We ran PET-OMAD-S (machine-learned potential) on face-centered cubic palladium and found that its longitudinal acoustic velocity (polycrystalline average) is 4.526 km s⁻¹, its aggregate shear-wave velocity V<sub>S</sub> is 1.631 km s⁻¹ and its θ<sub>D</sub> from elastic constants is 226.0 K. As measured, Pd (Fm-3m) has a longitudinal speed of sound of 4540 m/s (fcc, 293 K), a transverse speed of sound of 2.005 km/s (cubic, 0 K) and a Debye temperature of 275 K (fcc, calorimetric, approximate). We ran MACE-MPA-0 (machine-learned potential) on Ga4Al4N2As5P (Cm) and found that its longitudinal acoustic velocity (polycrystalline average) is 5.261 km s⁻¹, its aggregate shear-wave velocity V<sub>S</sub> is 2.780 km s⁻¹ and its θ<sub>D</sub> from elastic constants is 344.0 K. We ran DFT (LDA) on rocksalt tin monotelluride (#225) (remark: doubtful) and found that its longitudinal acoustic velocity (polycrystalline average) is 3.818 km s⁻¹, its aggregate shear-wave velocity V<sub>S</sub> is 2.257 km s⁻¹ and its θ<sub>D</sub> from elastic constants is 237.5 K. When it is measured, the longitudinal speed of sound is 3005 m/s, the transverse speed of sound is 1750 m/s (ultrasonic pulse echo) and the Debye temperature is 140 K (cubic). We ran PET-OMAD-S (machine-learned potential) on AlIn<sub>6</sub>BN<sub>2</sub>P<sub>6</sub> (#44) and found that its longitudinal acoustic velocity (polycrystalline average) is 5.312 km s⁻¹, its aggregate shear-wave velocity V<sub>S</sub> is 2.837 km s⁻¹ and its θ<sub>D</sub> from elastic constants is 346.8 K. We ran PW91 on rocksalt sodium fluoride and found that its longitudinal acoustic velocity (polycrystalline average) is 5.720 km s⁻¹, its aggregate shear-wave velocity V<sub>S</sub> is 3.369 km s⁻¹ and its θ<sub>D</sub> from elastic constants is 475.5 K. Experimentally, NaF (Fm-3m) has a longitudinal speed of sound of 5.666 km/s (isotropic speed), a transverse speed of sound of 3.34 km/s (rock salt, polycrystal) and a Debye temperature of 492 K (cubic, single crystal). We ran GFN1-xTB (tight binding) on Al5InP3As3 (Cm) and found that its longitudinal acoustic velocity (polycrystalline average) is 5.420 km s⁻¹, its aggregate shear-wave velocity V<sub>S</sub> is 2.847 km s⁻¹ and its θ<sub>D</sub> from elastic constants is 337.4 K. We ran PET-MAD-S 1.6 (machine-learned potential) on InGa3Sb4 (P-43m) and found that its longitudinal acoustic velocity (polycrystalline average) is 3.801 km s⁻¹, its aggregate shear-wave velocity V<sub>S</sub> is 2.156 km s⁻¹ and its θ<sub>D</sub> from elastic constants is 228.6 K. When ordered In<sub>0.5</sub>Al<sub>0.375</sub>Ga<sub>0.125</sub>P<sub>0.5</sub>As<sub>0.5</sub> (#1) is calculated with PET-OMat-S (machine-learned potential), the longitudinal acoustic velocity (polycrystalline average) is 5.012 km s⁻¹, the aggregate shear-wave velocity V<sub>S</sub> is 2.831 km s⁻¹ and the θ<sub>D</sub> from elastic constants is 321.2 K. When Al<sub>8</sub>N<sub>2</sub>As<sub>4</sub>SbP (#42) is calculated with MACE-MPA-0 (machine-learned potential), the longitudinal acoustic velocity (polycrystalline average) is 5.966 km s⁻¹, the aggregate shear-wave velocity V<sub>S</sub> is 2.870 km s⁻¹ and the θ<sub>D</sub> from elastic constants is 356.1 K. We ran DFT (r2SCAN) on zincblende gallium(III) antimonide (#216) and found that its longitudinal acoustic velocity (polycrystalline average) is 4.277 km s⁻¹, its aggregate shear-wave velocity V<sub>S</sub> is 2.515 km s⁻¹ and its θ<sub>D</sub> from elastic constants is 271.0 K. In experiments on it, the longitudinal speed of sound is 4.26 km/s (298 K), the transverse speed of sound is 2.52 km/s and the Debye temperature is 270 K (zincblende, 80 K, calorimetric, specific heat). We ran rSCAN on diamond-cubic germanium (#227) and found that its longitudinal acoustic velocity (polycrystalline average) is 5.274 km s⁻¹, its aggregate shear-wave velocity V<sub>S</sub> is 3.234 km s⁻¹ and its θ<sub>D</sub> from elastic constants is 373.8 K. In the lab, it shows a longitudinal speed of sound of 5.41 km/s, a transverse speed of sound of 3.1 km/s (293 K) and a Debye temperature of 360 K (3-layer polytype, calorimetric, fitted where Cm = half of 3R). When ordered Mg<sub>0.25</sub>Cd<sub>0.5</sub>Zn<sub>0.25</sub>Te<sub>0.75</sub>Se<sub>0.25</sub> (#1) is calculated with DFT-PBEsol, the longitudinal acoustic velocity (polycrystalline average) is 3.521 km s⁻¹, the aggregate shear-wave velocity V<sub>S</sub> is 1.729 km s⁻¹ and the θ<sub>D</sub> from elastic constants is 184.8 K. When ordered In<sub>0.75</sub>Ga<sub>0.25</sub>Sb<sub>0.25</sub>P<sub>0.75</sub> (#160) is calculated with DFT (LDA), the longitudinal acoustic velocity (polycrystalline average) is 4.592 km s⁻¹, the aggregate shear-wave velocity V<sub>S</sub> is 2.491 km s⁻¹ and the θ<sub>D</sub> from elastic constants is 281.3 K. When SnGeSi10 (Cm) is calculated with PET-OMAD-S (machine-learned potential), the longitudinal acoustic velocity (polycrystalline average) is 6.719 km s⁻¹, the aggregate shear-wave velocity V<sub>S</sub> is 3.783 km s⁻¹ and the θ<sub>D</sub> from elastic constants is 452.6 K. When zincblende boron antimonide is calculated with r2SCAN+D3(BJ), the longitudinal acoustic velocity (polycrystalline average) is 6.118 km s⁻¹, the aggregate shear-wave velocity V<sub>S</sub> is 3.880 km s⁻¹ and the θ<sub>D</sub> from elastic constants is 485.4 K. We ran PET-OMat-S (machine-learned potential) on Al<sub>2</sub>In<sub>3</sub>BP<sub>3</sub>Sb<sub>3</sub> (#157) and found that its longitudinal acoustic velocity (polycrystalline average) is 4.689 km s⁻¹, its aggregate shear-wave velocity V<sub>S</sub> is 2.647 km s⁻¹ and its θ<sub>D</sub> from elastic constants is 295.7 K. When the Co-Au compound Co<sub>3</sub>Au (#221) is calculated with EAM (force field), the longitudinal acoustic velocity (polycrystalline average) is 4.458 km s⁻¹, the aggregate shear-wave velocity V<sub>S</sub> is 2.079 km s⁻¹ and the θ<sub>D</sub> from elastic constants is 299.4 K. When Ca3NP (Pm-3m) is calculated with MACE-MPA-0 (machine-learned potential), the longitudinal acoustic velocity (polycrystalline average) is 7.191 km s⁻¹, the aggregate shear-wave velocity V<sub>S</sub> is 4.316 km s⁻¹ and the θ<sub>D</sub> from elastic constants is 512.7 K. We ran DFT-PBEsol on B1 aluminium nitride and found that its longitudinal acoustic velocity (polycrystalline average) is 11.76 km s⁻¹, its aggregate shear-wave velocity V<sub>S</sub> is 7.460 km s⁻¹ and its θ<sub>D</sub> from elastic constants is 1208 K. Measurements on AlN (P63mc) find a longitudinal speed of sound of 10.92 km/s (single crystal, average of measured single-crystal elastic constants). Measurements on AlN (wurtzite, P63mc) find a transverse speed of sound of 6333 m/s and a Debye temperature of 950 K (0 K, calorimetric). When BiSrSbO<sub>6</sub> (#149) is calculated with DFT (r2SCAN), the longitudinal acoustic velocity (polycrystalline average) is 4.898 km s⁻¹, the aggregate shear-wave velocity V<sub>S</sub> is 2.638 km s⁻¹ and the θ<sub>D</sub> from elastic constants is 353.3 K. We ran vdW-DF2 on cubic perovskite CaSnO3 (Pm-3m) and found that its longitudinal acoustic velocity (polycrystalline average) is 6.891 km s⁻¹, its aggregate shear-wave velocity V<sub>S</sub> is 3.987 km s⁻¹ and its θ<sub>D</sub> from elastic constants is 542.1 K. Experimentally, CaSnO3 (orthorhombic, Pnma) has a longitudinal speed of sound of 6.97 km/s (polycrystal). Experimentally, CaSnO3 (perovskite structure, Pnma) has a transverse speed of sound of 3.87 km/s (polycrystal). We ran DFT-PBEsol on InGa3PAs2Sb (Pmm2) and found that its longitudinal acoustic velocity (polycrystalline average) is 4.625 km s⁻¹, its aggregate shear-wave velocity V<sub>S</sub> is 2.640 km s⁻¹ and its θ<sub>D</sub> from elastic constants is 300.0 K. We ran PBE+D3(BJ) on magnesia (#225) and found that its longitudinal acoustic velocity (polycrystalline average) is 9.748 km s⁻¹, its aggregate shear-wave velocity V<sub>S</sub> is 6.191 km s⁻¹ and its θ<sub>D</sub> from elastic constants is 958.1 K. Measurements on it find a longitudinal speed of sound of 9.68 km/s (periclase), a transverse speed of sound of 6.04 km/s (isotropic average) and a Debye temperature of 950 K (cubic, single crystal). When the lithium bismuth antimonide Li<sub>9</sub>Bi<sub>2</sub>Sb (#71) is calculated with BLYP, the longitudinal acoustic velocity (polycrystalline average) is 3.478 km s⁻¹, the aggregate shear-wave velocity V<sub>S</sub> is 2.082 km s⁻¹ and the θ<sub>D</sub> from elastic constants is 256.6 K. We ran PET-MAD-S 1.6 (machine-learned potential) on Al<sub>5</sub>GaSb<sub>4</sub>As<sub>2</sub> (#6) and found that its longitudinal acoustic velocity (polycrystalline average) is 4.770 km s⁻¹, its aggregate shear-wave velocity V<sub>S</sub> is 2.720 km s⁻¹ and its θ<sub>D</sub> from elastic constants is 299.7 K. We ran DFT (r2SCAN) on CsRb3H4 (Pm-3m) and found that its longitudinal acoustic velocity (polycrystalline average) is 2.776 km s⁻¹, its aggregate shear-wave velocity V<sub>S</sub> is 1.673 km s⁻¹ and its θ<sub>D</sub> from elastic constants is 180.0 K. When gamma-CuBr (F-43m) is calculated with DFT (r2SCAN), the longitudinal acoustic velocity (polycrystalline average) is 3.506 km s⁻¹, the aggregate shear-wave velocity V<sub>S</sub> is 1.470 km s⁻¹ and the θ<sub>D</sub> from elastic constants is 175.1 K. As measured, CuBr (F-43m) has a longitudinal speed of sound of 3.33 km/s (single crystal, low temperature, resonant Brillouin scattering) and a Debye temperature of 207 K (300 K). When zincblende zinc(II) oxide is calculated with DFT-PBEsol, the longitudinal acoustic velocity (polycrystalline average) is 5.876 km s⁻¹, the aggregate shear-wave velocity V<sub>S</sub> is 2.610 km s⁻¹ and the θ<sub>D</sub> from elastic constants is 384.6 K. Experimentally, ZnO (P63mc) has a longitudinal speed of sound of 6.4 km/s (300 K) and a transverse speed of sound of 2.73 km/s (303 K). Experimentally, ZnO (wurtzite, P63mc) has a Debye temperature of 416 K (extrapolated to 0 K). We ran SevenNet-l3i5 (machine-learned potential) on Pt (Fm-3m) and found that its longitudinal acoustic velocity (polycrystalline average) is 3.963 km s⁻¹, its aggregate shear-wave velocity V<sub>S</sub> is 1.660 km s⁻¹ and its θ<sub>D</sub> from elastic constants is 223.1 K. Experimentally, it has a longitudinal speed of sound of 3.96 km/s (polycrystal, 293 K), a transverse speed of sound of 1.713 km/s (298 K, quasi-isotropic) and a Debye temperature of 240 K (calorimetric, low-temperature limit). We ran DFT-PBE on Sc2AlRu3 (P-3m1) and found that its longitudinal acoustic velocity (polycrystalline average) is 5.691 km s⁻¹, its aggregate shear-wave velocity V<sub>S</sub> is 2.892 km s⁻¹ and its θ<sub>D</sub> from elastic constants is 386.6 K. We ran PET-OMat-S (machine-learned potential) on Ga<sub>4</sub>InAlP<sub>3</sub>As<sub>3</sub> (#1) and found that its longitudinal acoustic velocity (polycrystalline average) is 5.123 km s⁻¹, its aggregate shear-wave velocity V<sub>S</sub> is 2.955 km s⁻¹ and its θ<sub>D</sub> from elastic constants is 342.8 K. We ran MACE-MPA-0 (machine-learned potential) on Si6C3SnGe2 (Cm) and found that its longitudinal acoustic velocity (polycrystalline average) is 6.462 km s⁻¹, its aggregate shear-wave velocity V<sub>S</sub> is 3.217 km s⁻¹ and its θ<sub>D</sub> from elastic constants is 422.9 K.